{"compound": "Ca2Zr3O8", "space_group": "C2/m", "system": "Li interstitial defect", "method": "r2SCAN", "remark": "may include the filling of a band", "binding energy of one added Li atom [eV]": -0.43, "voltage for one added Li atom [V]": -0.43}
{"compound": "GdTiSbO6", "space_group": "P312", "method": "r2SCAN", "remark": "the magnetic order is undecided", "magnetic moment [μB per atom]": 0.78}
{"compound": "AlSiSe", "space_group": "R-3m", "method": "r2SCAN", "calculated least direct gap [eV]": 2.14}
{"compound": "Sc2InS4", "space_group": "Fd-3m", "method": "r2SCAN", "energy of the cheapest swap of two unlike atoms [eV]": 1.09}
{"compound": "Zr5O2N5", "space_group": "C2/m", "system": "Cl interstitial defect", "method": "r2SCAN", "remark": "with one O atom pushed out of its site", "volume that one added Cl atom takes up [Å³]": 18.4}
{"compound": "Sc6FeAs2", "space_group": "P-62m", "method": "PBEsol", "density [g/cm³]": 4.62, "energy above competing phases [meV/atom]": -4, "states at Fermi level [per eV per atom]": 1.17}
{"compound": "Nb3O2Te4", "space_group": "C2/m", "method": "r2SCAN+rVV10", "remark": "the magnetic order is undecided", "largest atomic moment [μB]": 0.15, "magnetisation [T]": 0.00, "size of the spin polarisation at Fermi level [%]": 0.00, "lead of parallel spins over the best other order [meV per magnetic atom]": -1}
{"compound": "Ti6CN2", "space_group": "P42/mnm", "method": "r2SCAN", "formation energy [eV per atom]": -1.23}
{"compound": "Sn2OF5", "space_group": "C2/m", "method": "r2SCAN+rVV10", "volume [Å³ per atom]": 14.0, "experimental value": "volume = 14.19 Å³/atom (293 K, diffraction)"}
{"compound": "AcAlO3 (211)", "space_group": "Pm-3m", "method": "the study of adsorption in HSE06 (starting from r2SCAN's structures)", "adsorption energy of F by HSE06 [eV]": 0.33}
{"compound": "CsCl-type GdCd", "space_group": "Pm-3m", "system": "(110) surface", "method": "RPBE", "adsorption energy of H by RPBE [eV]": -0.57, "adsorption energy of OH by RPBE [eV]": -1.94, "adsorption energy of H less that of OH by RPBE [eV]": 1.37}
{"compound": "WO3 (tungstic oxide)", "space_group": "R3c", "method": "r2SCAN+rVV10", "bulk modulus [GPa]": 47, "experimental value": "WO3 (P21/c): bulk modulus = 27 GPa"}
{"compound": "Ag2HgGeSe2S2", "space_group": "C2", "method": "HSE06", "calculated least direct gap [eV]": 0.90, "calculated band gap with spin-orbit coupling [eV]": 0.86, "density [g/cm³]": 5.92, "energy above competing phases [meV/atom]": 12}
{"compound": "orthorhombic VIr (100)", "method": "r2SCAN", "work function [eV]": 4.32}
{"compound": "pavonite (AgBi3S5)", "system": "(001) surface", "method": "r2SCAN", "surface energy [J/m²]": 0.35}
{"compound": "Mg2Si2As3P", "space_group": "C2", "system": "gap: HSE06, wavelength: 589, thickness: 500", "method": "an independent-particle absorption spectrum (r2SCAN, shifted to HSE06's gap)", "calculated height of the onset of absorption above the band gap [eV]": 0.83, "refractive index at 589 nm": 3.23, "birefringence at 589 nm": 0.078}
{"compound": "Sc5Ge3", "space_group": "P63/mcm", "method": "r2SCAN", "formation energy [eV per atom]": -0.92}
{"compound": "TiAs2O7", "space_group": "C2/c", "method": "r2SCAN", "volume [Å³ per atom]": 12.6, "experimental value": "volume = 12.46 Å³/atom (298 K, diffraction)"}
{"compound": "Ruddlesden-Popper distrontium titanate", "system": "vanadium incorporated on the Ti sublattice", "method": "the study of a defect (r2SCAN, against HSE06's band edges)", "defect's formation energy in mid-gap, under the growth that favours it [eV]": -0.58, "defect's formation energy in mid-gap on its cheapest site, under the growth that favours it [eV]": -0.58}
{"compound": "Ag2InAlSeS3", "space_group": "P1", "method": "r2SCAN", "formation energy [eV per atom]": -0.72}
{"compound": "Sr3Ga2O6", "space_group": "P21", "method": "HSE06", "calculated least direct gap [eV]": 4.74, "calculated band gap with spin-orbit coupling [eV]": 4.70}
{"compound": "MnFe3Al4", "space_group": "P4/mmm", "method": "r2SCAN", "volume [Å³ per atom]": 13.0}
{"compound": "PdSe (palladium monoselenide)", "space_group": "P42/m", "system": "(111) surface", "method": "r2SCAN", "work function [eV]": 5.01}
{"compound": "ZrS2 (zirconium(IV) sulfide)", "space_group": "R-3m", "method": "HSE06", "calculated band gap [eV]": 1.74, "experimental value": "ZrS2 (phase not stated): band gap = 1.68 eV (indirect)"}
{"compound": "MgPd2In3 (100)", "space_group": "Cmcm", "method": "r2SCAN", "surface energy [J/m²]": 1.04}
{"compound": "Ge5Te4S", "space_group": "Imm2", "method": "r2SCAN+rVV10", "magnetic moment [μB per atom]": 0.00}
{"compound": "Ti2AlGe3 (110)", "space_group": "Amm2", "method": "r2SCAN", "work function [eV]": 4.26}
{"compound": "Ca2PO3N", "space_group": "Pnma", "method": "QSGW with the vertex", "band gap by QSGW with the vertex [eV]": 7.54, "least direct gap by QSGW with the vertex [eV]": 7.54}
{"compound": "LiSc3O4 (100)", "space_group": "I4/mmm", "method": "r2SCAN+rVV10", "surface energy [J/m²]": 1.37}
{"compound": "HfGeO4", "space_group": "I41/amd", "system": "(100) surface, atoms: as cut, against: GaAs", "method": "r2SCAN", "semilocal ionisation energy [eV]": 8.49, "semilocal electron affinity [eV]": 3.39}
{"compound": "SrAlSiH", "space_group": "P3m1", "system": "(11-20) surface", "method": "r2SCAN", "ionization energy [eV]": 4.11}
{"compound": "zinc-blende ZnTe", "method": "r2SCAN+rVV10", "calculated least direct gap [eV]": 1.81, "experimental value": "band gap = 2.2 eV (approximate)"}